First-principles data

| crystal | symmetry | case | theory | remark | result | experiment |
|---|---|---|---|---|---|---|
| Sc<sub>2</sub>AlN<sub>3</sub> | P2/m | - | PET-OMAD-S (machine-learned potential) | - | bulk modulus B 213 GPa | - |
| CaCuF<sub>6</sub> | R-3 | +0.8% equibiaxial strain in (0001) | SevenNet-l3i5 (machine-learned potential) | - | V/N 14 Å^3/atom | - |
| white tin (Sn) | - | +2.4% equibiaxial strain in (100) | r²SCAN+D3(BJ)-ATM | - | V/N 28 Å^3/atom | unstrained Sn (I41/amd): volume = 27.06 Å³/atom (298 K, diffraction) |
| Cs3PS3 | R3m | - | HSE | - | calculated direct band gap 3.457 eV | - |
| Ta<sub>2</sub>W<sub>2</sub>Al | I4/mmm | in the Ta<sub>2</sub>W<sub>2</sub>Cu lattice | PET-OMat-S (machine-learned potential) | without LO-TO splitting | top zone-centre optical mode 324 cm⁻¹ | - |
| TiRhNiCu | Pmmm | - | MACE-MPA-0 (machine-learned potential) | - | G<sub>VRH</sub> 86.16 GPa; VRH-averaged elastic modulus E 224.6 GPa; Hill-averaged Poisson ratio 0.303; polycrystalline longitudinal sound velocity 5.928 km s⁻¹; speed of sound (shear waves, polycrystal) 3.148 km s⁻¹; Θ<sub>D</sub> (elastic) 445.0 K | - |
| RaGaO<sub>6</sub>I | P312 | - | PET-MAD-S 1.6 (machine-learned potential) | - | bulk modulus B 91 GPa | - |
| Cd<sub>4</sub>S<sub>3</sub>O | P-43m | - | PET-OMat-S (machine-learned potential) | - | mean phonon thermal conductivity κ<sub>ph</sub> at a temperature of 300 K 6.754 W/m-K; average κ<sub>L</sub> at 300 K (isotopically pure) 6.936 W/m-K | - |
| Cd<sub>3</sub>Mg<sub>3</sub>S<sub>2</sub>Se<sub>4</sub> | P-3m1 | - | PET-OMat-S (machine-learned potential) | - | elastic constant C<sub>44</sub> 34.85 GPa; Hill-averaged Poisson ratio 0.267; polycrystalline longitudinal sound velocity 4.681 km s⁻¹; speed of sound (shear waves, polycrystal) 2.640 km s⁻¹; Θ<sub>D</sub> (elastic) 315.1 K | - |
| CoGe<sub>2</sub> | Cmce | strained +5.4% in shear between [001] and [100] | GGA-PBEsol | without LO-TO splitting | top zone-centre optical mode 302 cm⁻¹ | - |
| Al2B3N4P | Imm2 | - | HSE | - | calculated energy band gap 2.0 eV | - |
| V<sub>2</sub>ZnN | R-3m | in the Ti<sub>2</sub>ZnN lattice | GGA-PBEsol | - | phonon-limited in-plane resistivity ρ<sub>ab</sub> at 300 K 31.66 micro-ohm cm; e-ph resistivity at 300 K (I ∥ c) 22.66 micro-ohm cm; λ 0.383; electronic MFP λ<sub>e</sub> (T = 300 K) 4.638 nm | - |
| ZnBiBr | Cmcm | - | r²SCAN+D3(BJ) | - | ΔE<sub>f</sub> -0.5 eV atom⁻¹ | - |
| Hf<sub>2</sub>ZrWN<sub>4</sub> | P3m1 | - | r²SCAN+SOC | - | ΔE<sub>f</sub> -1.4 eV atom⁻¹ | - |
| TiHf<sub>2</sub>CN<sub>2</sub> | I4mm | - | PET-OMAD-S (machine-learned potential) | - | bulk modulus B 247 GPa | - |
| NaCuC2 | P4/mmm | +2% biaxial strain in the (110) plane | r²SCAN | - | strain along the (110) plane normal -0.687 % | - |